Simulation summary

[DFT-HSE06] ZrO2 [P42/nmc]: calculated direct gap Eg^dir = 5.80 eV [lab value: ZrO2 (tetragonal, P42/nmc): smallest direct gap = 5.87 eV (film, nanostructure, 5 nm layers in Al2O3 nanolaminate, Al2O3 absorption subtracted, optical transmission and reflection)]
[an estimate of Ce³⁺'s light (r²SCAN+U ΔSCF and a learned potential's force constants)] orthorhombic Ba2N8Si5 [Pmn21]: estimated Stokes shift of the Ce³⁺ emission = 0.17 eV, predicted full width at half maximum of each of the two Ce³⁺ emission sub-bands at 300 K = 172 meV